In experiments on GaAl2N3 (alloy, P63mc), the band gap is 4.87 eV (film, optical transmittance and reflectance). GW (G0W0 from PBE) gives GaAl2N3 (#156) a computed energy gap of 4.22 eV.
As measured, TaGeSi (phase not stated) has a band gap of 0 eV (metallic, no gap). GGA-PBEsol predicts that TaGeSi (#129) has a computed energy gap of 0.00 eV.
When unstrained CaO (NaCl type, Fm-3m) is measured, the band gap is 7.0 eV (approximate value). PBE0@PBE predicts that rock-salt CaO (#225) (+1.6% uniaxial deformation along [111]) has a computed energy gap of 6.34 eV.
As measured, unstrained BP (F-43m) has a band gap of 2.0 eV (298 K). HSE gives zinc-blende BP (#216) (-1.5% uniaxial deformation along [110]) a computed energy gap of 1.97 eV.